Calculated properties

Experiment gives LaSe (Fm-3m) a = 6.06 Å (rock-salt). B1 LaSe was studied in LAK, where its lattice constant a equals 6.199 Å.
As measured, FeCl2 (R-3m) has a formation enthalpy of -341.8 kJ/mol (298 K, review of thermochemical data). Within optB88-vdW, lawrencite (FeCl2) is found to have a formation energy of -0.95 eV per atom.
Within r²SCAN+D3, Cs2TeI6 (Fm-3m) is found to have a volume of 45.0 Å³ per atom.
Measurements on Tl2O3 (Ia-3) find a volume of 14.65 Å³/atom (diffraction). Within LAK, Tl2O3 (Ia-3, cubic) is found to have a volume of 15.5 Å³ per atom.
SiP2O7 (Pa-3) was studied in DFT (PBEsol), where its calculated band gap equals 5.68 eV.
Within vdW-DF3-opt2, NdFeO3 (Pnma) (remark: in its own antiferromagnetic order; 4f moments left out) is found to have a net magnetic moment of 0.00 μB per atom.
LiZnP (F-43m) (on the r2SCAN structure) was studied in r²SCAN0, where its calculated least direct gap equals 3.54 eV.
CuGd2O4 (I4/mmm, tetragonal) was studied in HSEsol, where its spin moment of Gd equals 6.85 μB and its spin moment of Cu equals 0.64 μB.
Within PBE0, Al2MnO4 spinel (remark: in its own antiferromagnetic order) is found to have a net magnetic moment of 0.00 μB per atom.
In the lab, Cr23C6 (Fm-3m) shows a band gap of 0 eV (metallic, no gap). Within r²SCAN0, Cr23C6 (Fm-3m, cubic) is found to have a calculated band gap of 0.53 eV.
Experimentally, CdTe (F-43m) has a zone-centre TO phonon of 142 cm⁻¹ (zincblende, 77 K). Within r²SCAN0, sphalerite-type CdTe is found to have a TO phonon at Γ of 138 cm⁻¹.
Experimentally, Na2SO3 (P-3) has a formation enthalpy of -1100.8 kJ/mol (298 K). Na2SO3 (P-3, trigonal) was studied in B3LYP, where its formation energy equals -1.77 eV per atom.
In experiments on RhAs3 (Im-3), the volume is 18.86 Å³/atom (diffraction). Within r²SCAN0, skutterudite RhAs3 is found to have a volume of 18.6 Å³ per atom.
L10 AlTi was studied in rev-vdW-DF2, where its spin moment of Ti equals 0.00 μB.
Experimentally, CdTeO3 (Pnma) has a = 7.458, b = 14.522, c = 11.046 Å (293 K, diffraction, on the paper's own axes). Within r²SCANh, beta-CdTeO3 (Pnma) is found to have a lattice constant a of 7.487 Å, a lattice constant b of 14.534 Å and a lattice constant c of 11.054 Å.
Within B3LYP, jadarite LiNaHSiB3O8 is found to have a bulk modulus of 55 GPa.